We ran HSE06 on the (11-20) surface of KRhSe2 (space group R3m) (9.6 Å film) and found that its theoretical smallest direct gap is 1.017 eV. We ran HSE03 on Y2LuScO6 (space group P21/c) and found that its theoretical smallest direct gap is 5.816 eV and its hole effective mass (harmonic mean over directions) is 0.967 m₀. When a 2D form of HfTiSSe<sub>3</sub> (space group C2/m, No. 12) (N = 2 layers) is calculated with HSE06+D3, the theoretical smallest direct gap is 0.674 eV. When a 2D form of ZrBrCl (space group R3m, No. 160) (N = 3 layers) is calculated with N12-SX, the theoretical smallest direct gap is 1.313 eV. We ran HSE06 on the (010) Sr<sub>2</sub>Sc<sub>2</sub>O<sub>5</sub> surface (space group C2/m, No. 12) (8.2 Å thick film) and found that its theoretical smallest direct gap is 4.254 eV. When the (100) surface of α-cristobalite GeO2 (space group P41212) (10.0 Å film) is calculated with PBEsol, the theoretical smallest direct gap is 3.217 eV. In experiments on bulk GeO2 (rutile, P42/mnm), the band gap is 4.68 eV (10 K, optical absorption). When the (100) face of stishovite (silica) (8.4 Å thick film) is calculated with LDA, the theoretical smallest direct gap is 4.710 eV. In experiments on bulk SiO2 (P42/mnm), the optical gap is 8.75 eV (single crystal, 290 K, optical absorption threshold). When the (010) Cs<sub>2</sub>SnZn<sub>2</sub>Te<sub>4</sub> surface (space group C2/m, No. 12) (9.0 Å thick film) is calculated with HSE06, the theoretical smallest direct gap is 1.716 eV. We ran HISS on a 2D form of Sb<sub>2</sub>STe<sub>2</sub> (space group R-3m, No. 166) (1L) and found that its theoretical smallest direct gap is 1.516 eV and its hole effective mass (harmonic mean over directions) is 0.261 m₀. We ran HSE06 on a 2D form of Cu<sub>2</sub>CrSe<sub>4</sub> (space group P-42m, No. 111) (N = 2 layers) and found that its theoretical smallest direct gap is 1.128 eV. We ran HSE06 on the (11-20) Cd<sub>2</sub>SnS<sub>2</sub>Se surface (space group P3m1, No. 156) (4.0 Å thick film) and found that its theoretical smallest direct gap is 2.937 eV. We ran N12-SX on K<sub>2</sub>CaBr<sub>4</sub> (space group C2/m, No. 12) and found that its theoretical smallest direct gap is 5.423 eV.